Benchmark for NaCl-type ScS

Superconducting temperature: expt.: 4.8 K (by specific heat, on a polycrystal) | calculated: r2SCAN, by McMillan's formula 8.8 K; isotropic Eliashberg theory in PBEsol 5.7 K; anisotropic Eliashberg theory in PBEsol 6.2 K; anisotropic Eliashberg theory in r2SCAN 9.2 K; r2SCAN, by Allen and Dynes formula 9.2 K; isotropic Eliashberg theory in r2SCAN 8.5 K; r²SCAN 8.5 K
Electron-phonon coupling: expt.: 0.61 (rocksalt, ceramic, by McMillan's formula, specific heat with McMillan formula) | calculated: linear response in r2SCAN 0.89; linear response in PBEsol 0.72; r²SCAN 0.913